{"formula": "Ba₂Mg₂Zn₂B₃As₄N₃", "sg": "P321", "case": "V_As×", "xc": "r2SCAN", "change of the net moment by a vacancy [μB]": 0.00}
{"formula": "NiTi(PO₄)₂", "sg": "C2/m", "xc": "r2SCAN", "energy of formation [eV per atom]": -2.43}
{"formula": "SrBe(PO₄)(OH)", "sg": "P2₁/c", "xc": "HSE06", "calculated band gap [eV]": 7.56}
{"formula": "ordered CoSe₀.₃₇₅S₁.₆₂₅", "sg": "R3", "xc": "r2SCAN", "density [g/cm³]": 5.32, "energy above competing phases [meV/atom]": 18, "cohesive energy [eV/atom]": 3.91, "states at Fermi level [per eV per atom]": 0.30}
{"formula": "Li₃TlCd₆In₂Te₄Se₈", "sg": "P4̄", "xc": "r2SCAN+rVV10", "volume [Å³ per atom]": 29.3}
{"formula": "HfZr4N4", "sg": "I4/m", "case": "(001) surface", "xc": "r2SCAN", "surface energy [J/m²]": 1.55}
{"formula": "TaNbC", "sg": "P3m1", "case": "V_C×", "xc": "r2SCAN with the RPA's correction", "energy of a vacancy of C with the RPA's correction [eV]": 3.44}
{"formula": "Na₂TbAu₂Te₄", "sg": "C2/m", "xc": "r2SCAN", "density [g/cm³]": 6.88, "energy above competing phases [meV/atom]": 66, "states at Fermi level [per eV per atom]": 0.21}
{"formula": "K₈HfMo₆O₂₄", "sg": "P2₁/c", "xc": "HSE06", "calculated least direct gap [eV]": 5.59}
{"formula": "Fe₂CoNiAs₈", "sg": "P1̄", "xc": "r2SCAN", "shear modulus [GPa]": 95, "Young's modulus [GPa]": 230}
{"formula": "8H-SiC", "sg": "P6₃mc", "xc": "r2SCAN+rVV10", "shear modulus [GPa]": 203, "Young's modulus [GPa]": 470, "observed": "SiC (mixed 4H and 6H, P63mc): Young's modulus = 440 GPa (ceramic, 1 wt% C added, 0.22 wt% O in powder, mainly 6H); SiC (phase not stated): shear modulus = 190 GPa (typical value)"}
{"formula": "Ta₂Pd₃Te₅", "sg": "Pnma", "xc": "r2SCAN+rVV10", "volume [Å³ per atom]": 24.7}
{"formula": "LiSc₂PSe₂", "sg": "P3̄m1", "xc": "r2SCAN+rVV10", "density [g/cm³]": 4.01, "energy above competing phases [meV/atom]": 9, "cohesive energy [eV/atom]": 4.95}
{"formula": "PbBiAlTiO₆(011̄2)", "sg": "R3m", "xc": "r2SCAN", "surface energy [J/m²]": 0.84}
{"formula": "Al3NbN4", "sg": "P63/mmc", "case": "(10-11) surface", "xc": "r2SCAN", "remark": "may be polar", "surface energy [J/m²]": 2.51}
{"formula": "RbTe₂Se", "sg": "R3m", "xc": "r2SCAN+rVV10", "net moment [μB per atom]": 0.00}
{"formula": "TmAg₃Cl₆", "sg": "R3̄", "xc": "r2SCAN", "bulk modulus [GPa]": 26}
{"formula": "Hf3ZrN4", "sg": "Pm-3m", "xc": "r2SCAN", "bulk modulus [GPa]": 278}
{"formula": "In₃N₂", "sg": "P3m1", "xc": "PBEsol", "net moment [μB per atom]": 0.00}
{"formula": "HfV5O14", "sg": "Pca21", "xc": "r2SCAN+U", "density [g/cm³]": 3.36, "energy above competing phases [meV/atom]": 7}
{"formula": "Zr₃Ru₂OsB₃(101̄)", "sg": "P2/m", "xc": "r2SCAN", "surface energy [J/m²]": 3.11}
{"formula": "Sc₅Se₅S₃(201̄)", "sg": "P2₁", "xc": "r2SCAN+rVV10", "surface energy [J/m²]": 0.55}
{"formula": "cubic Laves phase HfZn₂", "xc": "r2SCAN", "volume [Å³ per atom]": 16.1, "observed": "volume = 16.34 Å³/atom (diffraction)"}
{"formula": "TiVGe", "sg": "I4/mmm", "xc": "r2SCAN", "mean energy of a set of vacancies [eV]": 2.65}